Calculations on ordered BSe0.5S0.5 (R-3m, no. 166) with r²SCAN+rVV10 yield a formation energy of -0.33 eV/atom.

With hybrid DFT (HSE06), we obtain for Ba2SrMoO6 (barium strontium molybdenum oxide) (I4/m, no. 87) a calculated band gap of 3.62 eV.

With DFT (r2SCAN), we obtain for Sr2CuIrO6 (I4/m) a density of 7.14 g/cm³.

Calculations on Cs2AgAuCl6 (cesium silver gold chloride) (I4/mmm, no. 139) with DFT (r2SCAN) yield a density of 4.37 g/cm³, an energy above competing phases of -19 meV/atom and a cohesive energy of 2.87 eV/atom.

With r²SCAN+U, we obtain for Cs3Fe2Cl9 (cesium iron chloride) (P-3m1, no. 164) a calculated least direct gap of 2.31 eV.

With r²SCAN+U, we obtain for Ag3Ni2F7 (silver nickel fluoride) (Amm2, no. 38) a net magnetic moment of 0.00 μB/atom.

Calculations on Mg2GeSe4 (I-4, no. 82) with HSEsol yield a net magnetic moment of 0.00 μB/atom.

With r²SCAN+rVV10, we obtain for AgAsP2S6 (P-31c, no. 163) a volume of 21.2 Å³/atom.

Calculations on La3HfSb5 (lanthanum hafnium antimonide) (P63/mcm, no. 193) with DFT-PBEsol yield a density of 8.13 g/cm³ and a states at Fermi level of 0.32 per eV per atom.

Calculations on Gd(OH)2Cl·H2O (P21/m, no. 11) with r²SCAN+rVV10 yield a net magnetic moment of 0.00 μB/atom.

With r²SCAN+U, we obtain for Fe2VO5 (Cmc21) a largest atomic moment of 3.91 μB, a magnetisation of 0.00 T and a lead of parallel spins over the best other order of -98 meV per magnetic atom.

With r²SCAN+rVV10, we obtain for Sn5O6 (tin oxide) (P21/c, no. 14) a formation energy of -1.56 eV/atom.

With r²SCAN+U, we obtain for Rb2AgNiF5 (P4/mmm) a volume of 16.4 Å³/atom.

Calculations on intermetallic NaCaBi (F-43m, no. 216) (start: r²SCAN) with GW (G0W0@r²SCAN) yield a calculated band gap of 2.09 eV.

With DFT (r2SCAN), we obtain for Sr2Cu6P5 (I4/mmm) a volume of 15.8 Å³/atom. In the lab, Sr2Cu6P5 (I4/mmm) shows a volume of 16.06 Å³/atom (293 K, diffraction).

Calculations on intermetallic WOs3 (Pnma, no. 62) with DFT-PBE yield a volume of 14.8 Å³/atom.

Calculations on LuAgTe2 (P2/m) with r²SCAN+rVV10 yield a net magnetic moment of 0.00 μB/atom.

Calculations on cubic perovskite rubidium calcium hydride with G0W0 with the Bethe-Salpeter equation (from r²SCAN) yield a calculated optical gap by G0W0 and the Bethe-Salpeter equation of 5.44 eV, an energy of the lowest direct exciton by G0W0 and the Bethe-Salpeter equation of 5.44 eV and a calculated binding energy of the exciton that the optical gap counts of 0.78 eV.

With DFT-PBE, we obtain for intermetallic VCo2Zn (Fm-3m, no. 225) a volume of 11.8 Å³/atom.

Calculations on MgSe (magnesium selenide) (P4332, no. 212) with hybrid DFT (HSE06) yield a calculated least direct gap of 2.52 eV. In the lab, MgSe (zinc blende, F-43m) shows a band gap of 4.05 eV (300 K).

With DFT (r2SCAN), we obtain for Ba2Pt9Ag2Cd6 (R-3m) a density of 12.98 g/cm³, an energy above competing phases of 16 meV/atom, a cohesive energy of 4.03 eV/atom and a states at Fermi level of 0.34 per eV per atom.

With DFT (r2SCAN), we obtain for YTa4Fe8 (P6/mmm) (remark: the magnetic order is undecided) a net magnetic moment of 0.00 μB/atom.

With r²SCAN+U, we obtain for MnF2 (manganous fluoride) (Fd-3m, no. 227) a volume of 32.5 Å³/atom. In the lab, MnF2 (P42/mnm) shows a volume of 13.11 Å³/atom (diffraction).

With DFT (r2SCAN), we obtain for trigonal trimagnesium diarsenide a density of 3.49 g/cm³, an energy above competing phases of 31 meV/atom and a cohesive energy of 2.94 eV/atom. When Mg3As2 (phase not stated) is measured, the density is 3.148 g/cm³ (298 K).